When gallium phosphide (biaxially strained by -0.8% in the (001) plane) is calculated with PBE, the hole mass (harmonic mean over directions) is 0.217 m_e, the energy relative to the unstrained cell is 1.038 meV/atom and the mean in-plane stress, positive in tension is -1.005 GPa. Experimentally, unstrained GaP (cubic, F-43m) has a hole mass of 0.6 m_e.
We ran LDA on aluminum arsenide (uniaxially strained by -1.2% along [110]) and found that its hole mass (harmonic mean over directions) is 0.238 m_e.
We ran GLLB-SC on AlSb (space group F-43m) (+0.75% uniaxial strain along [111]) and found that its hole mass (harmonic mean over directions) is 0.218 m_e. When unstrained AlSb (F-43m) is measured, the hole mass is 0.39 m_e.
When B2AsSb (space group R3m) (at 8 GPa) is calculated with LDA, the hole mass (harmonic mean over directions) is 0.232 m_e.
We ran GFN1-xTB (tight binding) on 3C-silicon carbide (biaxially strained by -2.4% in the (001) plane) (remark: doubtful) and found that its hole mass (harmonic mean over directions) is 0.746 m_e. Experiment gives unstrained SiC (3C, F-43m) a hole mass of 0.45 m_e.
We ran GLLB-SC on cubic cadmium fluoride and found that its hole mass (harmonic mean over directions) is 1.042 m_e.
When alpha-boron (biaxially strained by -2% in the (0001) plane) is calculated with PBEsol, the hole mass (harmonic mean over directions) is 0.257 m_e, the energy relative to the unstrained cell is 12.30 meV/atom and the mean in-plane stress, positive in tension is -12.83 GPa. Experiment gives unstrained B (β-rhombohedral, R-3m) a hole mass of 1.8 m_e.
When GeSi3 (space group P3m1) (-1.5% uniaxial strain along [0001], other dimensions held) is calculated with PBE, the hole mass (harmonic mean over directions) is 0.210 m_e.
We ran PBEsol on InAl₃P₄ (indium aluminum phosphide) (space group #115) (in the unit cell of InGa₃P₄) and found that its hole mass (harmonic mean over directions) is 0.309 m_e.
We ran LDA on cubic barium fluoride and found that its hole mass (harmonic mean over directions) is 3.283 m_e.
When Li₈Se₃S (space group #221) is calculated with PBEsol, the hole mass (harmonic mean over directions) is 0.586 m_e, the shear modulus (Hill average) is 28.38 GPa, the Young's modulus (Hill average) is 67.70 GPa, the highest zone-centre vibration of the computed cell is 477.8 cm⁻¹, the energy of mixing from Li2S and Li2Se in the Fm-3m structure is 4.608 meV/atom and the Poisson's ratio (Hill average) is 0.193.
When K2Te (space group Fm-3m) (+2% uniaxial strain along [001]) is calculated with PW91 (remark: doubtful), the hole mass (harmonic mean over directions) is 2.452 m_e.
When wurtzite BeO (space group P63mc) is calculated with PBEsol, the hole mass (harmonic mean over directions) is 1.027 m_e.
When wurtzite AlN (space group P63mc) is calculated with PBEsol, the hole mass (harmonic mean over directions) is 0.656 m_e.
When AlBP₂ (space group #115) (at 10 GPa) is calculated with PBE+D3(BJ), the hole mass (harmonic mean over directions) is 0.317 m_e.
When zinc telluride (uniaxially strained by +3% along [111]) is calculated with PBEsol, the hole mass (harmonic mean over directions) is 0.181 m_e, the shear modulus (Hill average) is 23.89 GPa, the Young's modulus (Hill average) is 61.34 GPa, the energy relative to the unstrained cell is 5.258 meV/atom and the Poisson's ratio (Hill average) is 0.284. As measured, unstrained ZnTe (F-43m) has a hole mass of 0.6 m_e (300 K), a shear modulus of 23 GPa (polycrystal, 298 K) and a Poisson's ratio of 0.3. As measured, unstrained ZnTe (zincblende, F-43m) has a Young's modulus of 64 GPa (isotropic polycrystal average).
We ran MS2 on MgZn₂O₃ (magnesium zinc oxide) (space group #139) (under uniaxial strain of -2.25% in the [001] direction, other dimensions fixed) (remark: doubtful) and found that its hole mass (harmonic mean over directions) is 1.075 m_e.
When indium phosphide is calculated with PBEsol, the hole mass (harmonic mean over directions) is 0.112 m_e. Experiment gives it a hole mass of 0.4 m_e (sphalerite).
When calcite-type scandium borate (space group #167) (at 1.5 GPa) is calculated with r²SCAN (remark: doubtful), the hole mass (harmonic mean over directions) is 1.736 m_e.
We ran GLLB-SC on wurtzite zinc sulfide (biaxially strained by +2% in the (0001) plane) and found that its hole mass (harmonic mean over directions) is 0.459 m_e. Experimentally, unstrained ZnS (P63mc) has a hole mass of 1.4 m_e (along c, top).
We ran PBEsol on AgZnPS4 (space group I-4) and found that its hole mass (harmonic mean over directions) is 0.720 m_e, its shear modulus (Hill average) is 17.68 GPa, its Young's modulus (Hill average) is 46.34 GPa, its elastic constant C11 is 57.94 GPa and its elastic constant C12 is 23.32 GPa.
We ran PBE on ScInN2 (space group R-3m) (+1.8% shear strain between [0001] and [1-100]) and found that its hole mass (harmonic mean over directions) is 0.414 m_e, its energy relative to the unstrained cell is 0.946 meV/atom and its shear stress is 1.361 GPa.
When antifluorite sodium selenide is calculated with PW91, the hole mass (harmonic mean over directions) is 0.738 m_e.
We ran LDA on YGaN₂ (yttrium gallium nitride) (space group #115) and found that its hole mass (harmonic mean over directions) is 1.360 m_e.